Crystal, Symmetry, Functional, Relative volume increase due to zero-point motion [% of volume], 300 K volume [Å³ per atom], Crystal density (300 K) [g/cm3], Static bulk modulus [GPa], Bulk modulus at 0 K [GPa], Bulk modulus at 300 K [GPa], expt.
Mo2C (dimolybdenum carbide), #60, DFT (r2SCAN), 0.45, 12.50, 9.03, 307, 302, 299, "density 8.9 g/cm³ (α), bulk modulus 307 GPa (by high-pressure x-ray diffraction)"